Calculations on intermetallic MgScCu2Ag2 (No. 44) with PET-OMat-S (machine-learned potential) yield a bulk modulus K of 86 GPa.
Calculations on intermetallic Ti2TaNbCu8 (No. 12) (+1% (010) biaxial strain) with PBEsol (remark: without LO-TO splitting) yield a highest optical phonon frequency at Γ of 310 cm-1.
With PBEsol, we obtain for CdZn2SeTe2 (No. 3) a bulk modulus K of 57 GPa.
With r2SCAN, we obtain for PbSi2CGe2 (P3m1) a volume per atom of 20 Å³ per atom.
Calculations on MoGeSi (No. 12) with PBEsol (remark: without LO-TO splitting) yield a highest optical phonon frequency at Γ of 383 cm-1.
When MoSSe (P3m1) is measured, the optical gap is 1.68 eV (film, 1 layer, photoluminescence). Calculations on 3R-MoSSe with PBEsol+DMFT yield a calculated energy gap of 0.8 eV.
With HSE06+D3, we obtain for HfCl4 (hafnium(IV) chloride) (No. 121) a calculated lowest direct band-gap energy E_dir of 6.515 eV.
Calculations on Pb7Si (R3m) with mBEEF (remark: doubtful: it includes the strain energy of another functional's geometry) yield a formation energy from the elements of 0.2 eV atom⁻¹.
In the lab, unstrained Li2PtO3 (C2/m) shows a band gap of 2.3 eV (UV-visible reflectance). Calculations on Li2PtO3 (lithium platinate) (No. 12) (uniaxial strain ε = +1.5% along [100]) with r2SCAN yield a calculated lowest direct band-gap energy E_dir of 2.444 eV.
With r2SCAN+rVV10, we obtain for ZrHf2SSe5 (No. 156) an orientationally averaged effective hole mass (harmonic average) of 0.285 m_e.
Calculations on CaLa2Ga3 (P4/mmm) (-2.4% uniaxial strain along [001]) with PBEsol yield a volume per atom of 25 Å³ per atom.
With r2SCAN, we obtain for intermetallic MnCo2Ga3 (No. 123) (-3.6% (110) biaxial strain) a minimum optical phonon frequency ω_min at the Γ point (imaginary modes negative) of 104.9 cm-1.